| Crystal | Space group | Case | Method | Remark | Mean atomic volume [A^3/atom] | experiment |
|---|---|---|---|---|---|---|
| Zr3Al3C5 | P6_3/mmc, #194 | - | GGA-PBE | - | 12.3 | - |
| MoSSe | P-3m1, #164 | - | GFN1-xTB (tight binding) | doubtful: it relaxed to a cell whose proportions differ from the given one's by over 8% | 19.1 | - |
| BiSb3SeTe5 | Cm, #8 | - | MACE-MPA-0+D3(BJ) (machine-learned potential) | - | 30.8 | - |
| GaInAsSb | R3m, #160 | - | DFT-LDA | - | 28.0 | - |
| Sb3AsSe3 | R3m | -1.2% uniaxial strain along [1-100] | PBE+D3(BJ) | - | 28.4 | - |
| rhombohedral antimony | - | ε_[0001] = -1.2%, uniaxial | SCAN | - | 29.9 | unstrained Sb (R-3m): volume 29.99 Å³/atom (78 K, diffraction) |
| Tl2SiSe3 | P-1, #2 | - | PET-OMAD-S (machine-learned potential) | - | 28.3 | - |
| KBSi2O6 | P212121 | - | GGA-PBEsol | - | 12.3 | volume 12.23 Å³/atom (diffraction) |